Calculations on HfGe2Si3N8 (C2) (-3% (001) biaxial strain) with r2SCAN yield a calculated band gap of 2.22 eV.
With PBEsol, we obtain for NbAs (I41md) (+2.4% (001) biaxial strain) a calculated band gap of 0.00 eV. Experimentally, unstrained NbAs (I41md) has a band gap of 0 eV (metallic, no gap).